Calculated properties

When monoclinic Sb3AlNAs3 in Cm, monoclinic is calculated with PBEsol, the ΔEf is 0.14 eV atom⁻¹. When monoclinic TlSeS in P21/c, monoclinic is calculated with HSE06, the calculated energy gap is 1.31 eV. When hexagonal YPt2Al in P63/mmc, hexagonal is calculated with PBEsol, the ΔEf is -1.17 eV atom⁻¹. When 2H-WS2 in P63/mmc, hexagonal (uniaxially strained by -1% along [1-100]) is calculated with r²SCAN+D3(BJ), the calculated direct gap Eg,dir is 1.953 eV. Experiment gives unstrained WS2 (P63/mmc) a smallest direct gap of 1.97 eV (spectroscopic ellipsometry). When orthorhombic CdZn3Se4 in Amm2, orthorhombic is calculated with r2SCAN, the ΔEf is -0.76 eV atom⁻¹. We ran PET-MAD-S 1.6 (machine-learned potential) on trigonal Ta2VSi2C5 in P3m1, trigonal (remark: without LO-TO splitting) and found that its maximum zone-center phonon frequency (no LO-TO splitting) is 844 cm⁻¹. We ran PET-MAD-S 1.6 (machine-learned potential) on rhombohedral Sc5Y3N8 in R-3m, rhombohedral and found that its C44 is 144.0 GPa, its Voigt-Reuss-Hill Poisson ratio ν_VRH is 0.173, its polycrystalline longitudinal sound velocity is 8.454 km/s, its polycrystalline transverse sound velocity is 5.317 km/s and its Debye temperature from elastic wave velocities is 750.1 K. When MgPt2Zn3 in Cmmm is calculated with r2SCAN, the calculated energy gap is 0.00 eV. We ran PBEsol on SrSnTeO6 in P312 and found that its static dielectric constant ε0 is 9.5. We ran r2SCAN on monoclinic Cu2ZnGeSeS2Te in Cm, monoclinic and found that its V/N is 21.3 Å³ per atom. When InSb-I (ε = +3.6% along [110], all other strain components zero) is calculated with SCAN, the strain energy is 8.978 meV/atom and the uniaxial normal stress (compression negative) is 2.436 GPa. We ran PBEsol on ferroelectric orthorhombic HfO2 (uniaxially strained by +1% along [100]) and found that its calculated direct gap Eg,dir is 4.534 eV. In the lab, unstrained HfO2 (monoclinic, P21/c) shows a smallest direct gap of 5.61 eV (powder, 300 K, diffuse reflectance). We ran AM05 on hexagonal NaScO2 in P63/mmc, hexagonal and found that its average high-frequency dielectric constant is 3.829, its zero-frequency electronic refractive index (directional average) is 1.957 and its optical anisotropy Δn (ne − no) is -0.298. We ran vdW-DF3-opt1 on orthorhombic Mg3CdO4 in Pmmm, orthorhombic and found that its calculated direct gap Eg,dir is 2.689 eV. When L12 CrPd3 is calculated with PBEsol (remark: not the ground state), the net magnetization is 0.62 μ_B/atom. We ran r²SCAN+rVV10 on orthorhombic AgBTeSe in I212121, orthorhombic and found that its ΔEf is 0.02 eV atom⁻¹.